Simulation summary

MoPdSi (space group Pnma) | MACE-MPA-0 (machine-learned potential) (remark: doubtful: it relaxed to a cell whose proportions differ from the given one's by over 8%) | bulk modulus B 235 GPa
MnFe3Ge4 (space group R3) | PET-OMat-S (machine-learned potential) | bulk modulus B 124 GPa
CuReO4 (space group I41cd) | PBEsol | bulk modulus B 44 GPa; vs expt.: bulk modulus = 26 GPa (295 K, synchrotron X-ray diffraction in a diamond anvil cell with helium)
TaTi2Cr4Mo (space group Pmmm) | MACE-MPA-0 (machine-learned potential) | bulk modulus B 190 GPa
Sc4PtAu2Ga (space group R-3m), at the lattice parameters of Sc4PtCu2Ga | PET-OMat-S (machine-learned potential) | bulk modulus B 141 GPa
Li2MgF4 (space group Cmmm) | PET-MAD-S 1.6+D3(BJ) (machine-learned potential) | bulk modulus B 55 GPa
CrTi2ZrN4 (space group R3m) | MACE-MPA-0 (machine-learned potential) | bulk modulus B 237 GPa
YNiPb (space group P63/mmc) | PBEsol | bulk modulus B 90 GPa